With DFT-PBEsol, we obtain for Ga₅AlP₆ (space group P3m1) a calculated E_gap of 1.32 eV. With DFT-PBEsol, we obtain for CoNi₂Cu₂ (space group I4/mmm) a unit-cell parameter a of 2.450 Å, a c lattice constant of 17.90 Å, a density of 9.379 g/cm³ and an average nearest-neighbour interatomic distance of 2.440 Å. With DFT-PBE, we obtain for Ba₂ZrPbO₆ (space group Fm3̄m) (remark: doubtful) a harmonic average of the effective mass of holes over crystal directions of 1.250 m_0. With DFT-PBEsol, we obtain for ZnWO₃ (space group R3̄c) (uniaxial strain ∥ [112̄0]: +1%) a unit-cell parameter a of 5.422 Å, a c lattice constant of 12.31 Å, a density of 9.389 g/cm³, an average nearest-neighbour interatomic distance of 2.005 Å, a minimum first-shell coordination distance d_min of Zn of 2.006 Å and a longest Zn bond length in the first coordination shell of 2.013 Å. With DFT (r2SCAN), we obtain for Cr₂Ga (space group I4/mmm) a formation energy of 0.12 eV atom⁻¹. Calculations on PbSnSeTe (space group P3m1) (on the lattice of PbHgSeTe) with DFT (r2SCAN) (remark: doubtful) yield a DOS near EF (about ±0.2 eV) of 0.073 states/eV per atom. Calculations on wurtzite CdSe (space group P6₃mc) (under biaxial strain of +1.5% in the (0001) plane, other dimensions fixed) with hybrid DFT (HSE06) yield a calculated E_gap of 1.57 eV. In the lab, unstrained CdSe (P63mc) shows a band gap of 1.8 eV (295 K). Calculations on Au₃Ag₃In₂ (space group Pmm2) with PET-MAD-S 1.6 (machine-learned potential) yield a Voigt–Reuss–Hill shear modulus of 16.61 GPa and a Young's modulus (Voigt–Reuss–Hill average) of 46.56 GPa. Calculations on HfTiNb₂Si₄ (space group Pm) with DFT (r2SCAN) yield a cell volume per atom of 15.6 Å³ per atom. Calculations on TaSTe (space group R3m) with r2SCAN+D3(BJ) yield a formation energy of -0.80 eV atom⁻¹. Calculations on Cd₃SSe₂ (space group I4̄m2) with SevenNet-0 (machine-learned potential) (remark: without LO-TO splitting) yield a highest phonon wavenumber at q = 0 (without LO–TO splitting) of 239 cm⁻¹. Calculations on Hf₃ZrO₈ (space group Amm2) (+1.6% equibiaxial strain in (100)) with DFT (r2SCAN) yield a cell volume per atom of 11.2 Å³ per atom. With PW91, we obtain for Rb₂PtC₂ (space group P3̄m1) (remark: doubtful) a harmonic average of the effective mass of holes over crystal directions of 0.438 m_0. With AM05, we obtain for C14 Laves phase TiFe₂ a DOS near EF (about ±0.4 eV) of 1.334 states/eV per atom, a near-EF spin polarization of -9.67 % and a largest atomic spin magnetic moment of 0.876 μ_B. In the lab, TiFe2 (P63/mmc) shows an ordered moment of 1.4 μB (for Fe, the largest, on the 6h site, at 4 K). Calculations on 4H-Ge (space group P6₃/mmc) (+2% equibiaxial strain in (0001)) with PET-OMat-S (machine-learned potential) yield a cell volume per atom of 24.8 Å³ per atom. As measured, unstrained Ge (Fd-3m) has a volume of 22.63 Å³/atom (diffraction). With DFT (r2SCAN), we obtain for ilmenite-type MnGeO₃ (space group R3̄) (remark: doubtful: two programs disagree under PBEsol) a calculated E_gap of 2.01 eV.